Crystal, Symmetry, Theory, Volume [Å^3/atom], observed
TaSi7C8, "R3m, no. 160", MACE-MPA-0 (machine-learned potential), 11.0, -
Ta2O5, Cmmm, DFT-PBE, 14.1, Ta2O5 (Pmmm): volume 12.73 Å³/atom (diffraction)